According to r²SCAN, Na3As-type Na₃P (-2% biaxial strain in the (0001) plane) has a volume of 22.3 Å³ per atom. In experiments on unstrained Na3P (P63/mmc), the volume is 23.32 Å³/atom (165 K, diffraction).

According to GGA-PBEsol, vacancy-ordered double perovskite Rb₂PtCl₆ has a volume of 26.8 Å³ per atom. Measurements on it find a volume of 26.81 Å³/atom (diffraction).